crystal  symmetry  case  experimental value  method  atomic volume [Å³/atom]
alpha-Ta2C  -  -1% biaxial strain in the (0001) plane  unstrained Ta2C (P-3m1): volume = 13.77 Å³/atom (293 K, diffraction)  revPBE  13.9
NaBiOTe  P4/nmm, tetragonal  -  -  PBEsol  22.0
NiSb  F-43m, cubic  -  NiSb (P63/mmc): volume = 17.28 Å³/atom (diffraction)  MACE-MPA-0 (machine-learned potential)  23.6
BiCl3  Pm-3m, cubic  -1% biaxial strain in the (001) plane  unstrained BiCl3 (Pna21): volume = 27.58 Å³/atom (diffraction)  PBE  39.3
FeB-type TiSi  -  +0.5% uniaxial strain along [010]  -  PET-OMat-S (machine-learned potential)  15.0
vacancy-ordered double perovskite Rb2HfCl6  -  -  -  PBE  31.7
CoNiAu2Sn4  C2/m, monoclinic  -  -  PBEsol  19.1
Nb3WS8  Cmmm, orthorhombic  at 6 GPa  -  PBEsol  18.5
HfZr3O8  C2/m, monoclinic  -  -  PBE  11.1
Hf2N  P42/mnm, tetragonal  -  -  LDA  14.7
CsCl-type GdAg  Pm-3m  -  volume = 24.37 Å³/atom (diffraction)  PET-OMat-S (machine-learned potential)  25.0
HgSTe4  Pmmn, orthorhombic  at 3 GPa  -  PET-MAD-S 1.6 (machine-learned potential)  27.6
rock-salt SnTe  Fm-3m  +2.4% uniaxial strain along [110]  unstrained SnTe (Fm-3m): volume = 31.11 Å³/atom (diffraction)  PET-MAD-S 1.6 (machine-learned potential)  32.8
SnGe6C  P3m1, trigonal  +3% uniaxial strain along [0001]  -  r2SCAN  21.6
Ru2IrNi  P2/m, monoclinic  at 5 GPa  -  PET-OMat-S (machine-learned potential)  13.1
GaBNSb  P-6m2, hexagonal  -  -  PBE+D3(BJ)  18.1
LuBa2Cu3O6  P4/mmm, tetragonal  -1% biaxial strain in the (110) plane  unstrained LuBa2Cu3O6 (P4/mmm): volume = 14.55 Å³/atom (diffraction)  PBEsol  14.0
CsRbLiInCl6  F-43m, cubic  -  -  PBEsol  26.2
Mg2ZnO3  P-3m1  +1% uniaxial strain along [0001]  -  LDA  9.3
NaSbO3  Cmcm, orthorhombic  -  NaSbO3 (R-3): volume = 12.92 Å³/atom (diffraction)  PBEsol  11.6
Sc2GeSiO7  Cm  -  -  r2SCAN  12.0
EuSiCO  P3m1, trigonal  -  -  SevenNet-l3i5 (machine-learned potential)  16.4
PtSeS  P-3m1, trigonal  -  -  PBE+D3(BJ)  18.4
V2N  R-3m, rhombohedral  -  -  GFN1-xTB (tight binding)  10.1
TaNbS5  Amm2, orthorhombic  -  -  PBE  24.7
ZrTi3O8  P2, monoclinic  at 15 GPa  -  PBEsol  9.4
ScBN2  P-6m2, hexagonal  -  -  r2SCAN+rVV10  11.0
YCoO3  R-3c, rhombohedral  -  -  AM05  10.0
K2Mn3GaO8  C2/m, monoclinic  -  -  PBE+U  13.0
K2TaNbO6  Amm2, orthorhombic  -  -  PBEsol  12.7
alpha-Si3N4  -  +2% biaxial strain in the (0001) plane  unstrained Si3N4 (P31c): volume = 10.49 Å³/atom (diffraction)  SevenNet-l3i5 (machine-learned potential)  11.0
NbWMo2S8  Cm, monoclinic  at 4.5 GPa  -  PBE+D3(BJ)  16.5